Computed values

| crystal | symmetry | case | theory | remark | atomic volume [Å^3/atom] | experimental value |
|---|---|---|---|---|---|---|
| ZrRhP | F-43m | - | PET-MAD-S 1.6 (machine-learned potential) | - | 18 | - |
| hexagonal TiAg$_{2}$ | P6/mmm | - | optB88-vdW | - | 17 | - |
| tetragonal Nb$_{5}$Mo$_{3}$ | P4/mmm | at p = 1.5 GPa | DFT-HSE06 | - | 17 | - |
| tetragonal Y$_{2}$VBiO$_{8}$ | I$\bar{4}$m2 | - | DFT-r2SCAN | - | 14 | - |
| orthorhombic Ba$_{2}$FeO$_{3}$ | Immm | - | HISS | - | 17 | - |
| Hf2AlSi2 | Immm | -1.6% biaxial strain in the (010) plane | PET-MAD-S 1.6 (machine-learned potential) | - | 16 | - |
| triclinic AgCdGaTe$_{3}$ | P1 | - | BLYP | - | 36 | - |
| monoclinic CdHgSTe | Cm | - | BEEF-vdW | - | 32 | - |
| tetragonal Hf$_{2}$WPd | P4/mmm | - | DFT-PBEsol | - | 18 | - |
| tetragonal Y$_{2}$PdAg | P4/mmm | +2% equibiaxial strain in (110) | optB88-vdW | - | 23 | - |
| hexagonal SnFe$_{3}$Ge$_{2}$ | P6/mmm | -1% uniaxial strain parallel to [11$\bar{2}$0] | DFT-PBEsol | - | 15 | - |
| cubic bismuth monotelluride | Fm$\bar{3}$m | - | r2SCAN+SOC | - | 35 | volume = 33.85 Å³/atom (diffraction) |
| RhCu | P4/nmm | - | MS0 | - | 12 | - |
| trigonal LiScTe$_{2}$ | P$\bar{3}$m1 | - | DFT-PBEsol | - | 25 | - |
| monoclinic YSc$_{2}$In$_{3}$Se$_{6}$ | C2/m | - | DFT-PBEsol | doubtful: it relaxed to a cell whose proportions differ from the given one's by over 8% | 25 | - |
| monoclinic BaAuSi$_{2}$P$_{3}$ | P2$_{1}$/m | - | MACE-MPA-0 (machine-learned potential) | - | 24 | - |
| rhombohedral magnesium nitride | R$\bar{3}$c | - | optB88-vdW | - | 13 | - |
| monoclinic AuTlBr$_{4}$ | C2/m | -2.25% equibiaxial strain in (010) | DFT (LDA) | - | 29 | - |
| rhombohedral Mo$_{2}$TiS$_{3}$Se$_{3}$ | R3 | - | rVV10 | - | 20 | - |
| monoclinic Ag$_{2}$ScPd$_{2}$ | C2/m | - | DFT-PBEsol | - | 16 | - |
| tetragonal IrNi | P4/mmm | - | PET-OMat-S (machine-learned potential) | - | 13 | - |
| cubic Mn$_{4}$Ni$_{4}$BiSb$_{3}$ | P$\bar{4}$3m | - | DFT-HSE06 | - | 18 | - |
| zinc blende magnesium selenide | - | - | r2SCAN-L | - | 26 | - |
| tetragonal MoPt$_{2}$ | I4/mmm | - | rev-vdW-DF2 | - | 16 | MoPt2 (Immm): volume = 14.77 Å³/atom (diffraction) |